Simulation summary

Q: What does MPB, on r²SCAN with the gap of HSE06 give for Ti3SnO8 in P2?
A: The shortest anomalous-dispersion wavelength λ$_{min}$ of a waveguide is 654 nm.

Q: What does Boltzmann equation in the hybrid HSE06 give for double perovskite Sr$_{2}$NiUO$_{6}$ (remark: without scattering by spins)?
A: The max/min LTC anisotropy at 300 K (DFT-HSE06 + BTE) is 1.12, the lowest directional lattice thermal conductivity at 300 K from the Boltzmann transport equation with HSE06 is 2.89 W/m-K and the average lattice thermal conductivity at 300 K (HSE06) is 3.05 W/m-K.

Q: What does r²SCAN+rVV10 give for TiS in P-6m2?
A: The magnetic moment is 0.0 μ_B/atom.

Task: estimate the r²SCAN0 result for Sr$_{2}$Si$_{3}$O$_{8}$ in P2$_{1}$/c.
Answer: formation energy -3.2 eV per atom

Task: estimate the HSE06 result for PbPdF$_{6}$ in R$\bar{3}$.
Answer: computed direct band gap 3.61 eV and bandgap calculated with spin–orbit coupling (SOC) 3.38 eV

Task: estimate the r²SCAN+rVV10 result for KZnScTe$_{3}$ in Cmcm.
Answer: G 15 GPa and modulus of elasticity 38 GPa

Task: estimate the r2SCAN result for Cu$_{3}$AsSeS$_{3}$ in Cm.
Answer: average volume per atom 19 Å^3/atom

Task: estimate the r2SCAN result for TaNi$_{3}$Pt$_{4}$ in I4/mmm (remark: the magnetic order is undecided).
Answer: magnetic moment 0.0 μ_B/atom

Q: What does r²SCAN+rVV10 give for AgMg$_{2}$AlS$_{4}$ in Pmn2$_{1}$?
A: The bulk modulus B$_{0}$ is 66 GPa.

Q: What does r2SCAN give for PbLa4Se3 in I4/mmm?
A: The average volume per atom is 31 Å^3/atom.

Task: estimate the r²SCAN, for the best-conducting or the mean polarisation result for HfMoAl in Cmcm (remark: above a zero of ε1 at 1.16 eV that is too damped to count).
Answer: lowest plasmon energy for the most conductive or the average polarisation 19.21 eV

Q: What does r²SCAN+D4 give for CdI2-type TiTe$_{2}$?
A: The ω$_{p}$ (maximum over directions) is 2.96 eV, the ρ × λ is 32.7 10⁻¹⁶ Ω m², the ρλ along the best axis is 25.6 10⁻¹⁶ Ω m² and the ρλ figure of merit along the least favorable axis is 72.6 10⁻¹⁶ Ω m².

In experiments on NaAlSe2 (C2/c), the volume is 24.88 Å³/atom (diffraction).
Task: estimate the r2SCAN result for NaAlSe$_{2}$ in I4/mcm.
Answer: average volume per atom 23 Å^3/atom

Task: estimate the r²SCAN+rVV10 result for Ag$_{2}$GeTe$_{2}$S in Cmc2$_{1}$.
Answer: formation energy -0.1 eV per atom

Task: estimate the PBEsol result for BaZr$_{4}$Te$_{8}$ in R$\bar{3}$m.
Answer: phonon-limited resistivity along the most conductive direction at 300 K 81.88 uOhm cm, resistivity anisotropy ρ$_{max}$/ρ$_{min}$ 19.90, Ziman resistivity ρ$_{e}$-ph at T = 77 K 26.07 uOhm cm, temperature coefficient of resistivity (TCR) due to electron-phonon scattering at 300 K 0.343 % per K, electron momentum relaxation time at 300 K (Drude model) 5.5 fs and plasma frequency (PBEsol) 2.73 eV

Q: What does r²SCANh give for CaSnO$_{3}$ in R$\bar{3}$?
A: The magnetic moment is 0.0 μ_B/atom.

Task: estimate the HSE06 result for MgZn4S5 in P3m1.
Answer: computed direct band gap 3.39 eV, density 3.61 g cm⁻³ and E$_{hull}$ (compound itself excluded from the hull) 12 meV per atom

Task: estimate the a photodiode's simulation (drift-diffusion, with G0W0's gap and AMSET on r²SCAN's bands) result for Rb$_{2}$S in Pnma (wavelength: 266, thickness: 1000, diameter: 30, bias: 2, gap: G0W0, bands: semilocal).
Answer: photodetector bandwidth 5.08 GHz, QE (λ = 266 nm) 100 %, bandwidth × quantum efficiency 5.08 GHz and saturation current density J$_{sat}$ 592.8 A/cm²

Task: estimate the G₀W₀@r²SCAN result for hexagonal Pt$_{2}$Si.
Answer: hot-electron lifetime at 2 eV (G0W0) 21.7 fs, electron IMFP at 2 eV (G0W0) 12.8 nm, electron IMFP at 5 eV (G0W0) 2.5 nm, G0W0 quasiparticle lifetime of holes 2 eV below the Fermi level 14.4 fs and hole IMFP at 2 eV (G0W0) 2.1 nm

Task: estimate the r2SCAN result for the (10$\bar{1}$) K$_{2}$MnCr$_{2}$Se$_{6}$ surface in C2/m.
Answer: γ$_{surf}$ 0.4 J/m²

Q: What does r²SCAN, from the elastic constants give for BeSnAsP in Cc?
A: The polycrystalline longitudinal sound velocity is 5.52 km/s, the S-wave velocity V$_{S}$ of the polycrystalline aggregate is 3.31 km/s and the Debye temperature θ$_{D}$ calculated from elastic constants is 392 K.

Task: estimate the r2SCAN result for the (20$\bar{2}$3) Ta$_{2}$Ni$_{3}$Ga surface in P6$_{3}$/mmc.
Answer: γ$_{surf}$ 2.6 J/m²

Q: What does the Boltzmann equation for a metal (on r²SCAN's electron-phonon coupling, with PBEsol's spin-orbit correction) give for PtBe$_{2}$ in Fddd?
A: The r2SCAN electron mean free path at 300 K, including any spin-orbit correction is 15.8 nm, the electron-phonon resistivity ρ$_{e}$-ph at T = 300 K is 19.64 uOhm cm, the electrical resistivity of a square nanowire 8 nm wide at 300 K (r2SCAN, with any SOC correction) is 39.3 uOhm cm, the r2SCAN Drude scattering time τ of electrons at 300 K, including any SOC correction is 21.9 fs, the resistivity anisotropy ρ$_{max}$/ρ$_{min}$ (r2SCAN, with any spin-orbit correction) is 1.62 and the phonon-limited resistivity at 300 K along the most conductive direction (r2SCAN, with any spin-orbit correction) is 17.02 uOhm cm.

Q: What does HSE06 give for CuInSiS$_{4}$ in I$\bar{4}$?
A: The computed direct band gap is 2.80 eV.